DFT results

| compound | symmetry | system | functional | remark | result | measured |
|---|---|---|---|---|---|---|
| PtPdTi6 | Pm-3 | - | DFT-LDA | - | V/N 15.0 Å³ per atom | - |
| Zn3PbSe3Te | R3m | - | DFT-LDA | without LO-TO splitting | maximum zone-center phonon frequency (no LO-TO splitting) 229 1/cm | - |
| Zn3Al | Imm2 | - | r2SCAN meta-GGA | - | D(E) averaged from about 0.2 eV below to about 0.2 eV above E_F 0.317 states/eV per atom; ⟨v_F⟩ 10.94 10⁵ m/s | - |
| CuBS2 | I-42d | +1% uniaxial strain along [110], other dimensions held | vdW-DF | - | computed min. direct gap 2.035 eV | unstrained CuBS2 (I-42d): band gap 3.61 eV (powder, UV-Vis diffuse reflectance) |
| CuIrMg4 | I422 | at 10 GPa | r2SCAN meta-GGA | - | lowest zone-centre optic mode frequency (negative when imaginary) 124.0 1/cm | - |
| MnCa2O3 | Immm | - | r2SCAN+rVV10 | - | net spin moment 0.57 Bohr magnetons per atom | - |
| Ni2ZrSb | P6_3/mmc | - | r2SCAN meta-GGA | - | D(E) averaged from about 0.2 eV below to about 0.2 eV above E_F 0.713 states/eV per atom | - |
| Au2RhSc | P4/mmm | +3% uniaxial strain along [110], other dimensions held | PET-MAD-S 1.6 (machine-learned potential) | without LO-TO splitting | maximum zone-center phonon frequency (no LO-TO splitting) 205 1/cm | - |
| ordered SrMg0.5Cd0.5Al4 | Immm | - | r2SCAN meta-GGA | - | V/N 22.5 Å³ per atom | - |
| VMoS2Se2 | P3m1 | at 4 GPa | r2SCAN+D3(BJ) | - | V/N 17.7 Å³ per atom | - |
| InGaS2 | I4/mcm | - | PET-OMat-S (machine-learned potential) | - | V/N 24.1 Å³ per atom | - |
| NbCd2YO6 | R3 | - | GAM | doubtful: it includes the strain energy of another functional's geometry | formation enthalpy -1.96 eV atom⁻¹ | - |
| In4NiPd2 | R-3m | on the lattice of Pd2NiSn4 | DFT (PBEsol) | - | computed band gap 0.00 eV | - |
| Mo2CSi | P6_3/mmc | on the lattice of Ti2CSi | PBEsol+SOC | - | computed band gap 0.00 eV | - |
| TlLi2PO4 | I-42m | - | r2SCAN+D4 | - | ε_s 12.5 | - |
| β-magnesium pyrovanadate | - | -2% biaxial strain in the (010) plane | HSE06 hybrid DFT | - | computed band gap 4.29 eV | - |
| As4Se4Br3Cl | Cm | on the lattice of Sb4Se4Br3Cl | r2SCAN+D3(BJ) | - | computed min. direct gap 0.965 eV | - |
| fluorite-type strontium chloride | Fm-3m | -1.6% uniaxial strain along [110] | HSE06+D3 | - | computed min. direct gap 6.821 eV; E_strain 0.858 meV atom⁻¹; uniaxial tensile stress (negative in compression) -0.493 GPa | unstrained SrCl2 (Fm-3m): band gap 7.5 eV (Cl K and L2) |
| Al2In2La | I4/mmm | - | HSE12s | - | computed band gap 0.00 eV | - |
| MnIrCaSi2 | I-4m2 | - | HSE06 hybrid DFT | without LO-TO splitting | maximum zone-center phonon frequency (no LO-TO splitting) 386 1/cm | - |
| Ni2CuAl | I4/mmm | +1% biaxial strain in the (001) plane | rev-vdW-DF2 | - | D(E) averaged from about 0.2 eV below to about 0.2 eV above E_F 0.318 states/eV per atom; ⟨v_F⟩ 6.951 10⁵ m/s; E_strain 0.925 meV atom⁻¹; direction-averaged in-plane stress σ_ip (positive for tension) 1.346 GPa | - |
| PbCd2STe2 | P3m1 | - | DD-RSH-CAM | - | computed band gap 1.46 eV | - |
| CaSn5Te6 | C2/m | - | r2SCAN meta-GGA | - | formation enthalpy -0.52 eV atom⁻¹ | - |
| Ag6Ga | C2/m | - | r2SCAN+SOC | - | D(E) averaged from about 0.2 eV below to about 0.2 eV above E_F 0.269 states/eV per atom | - |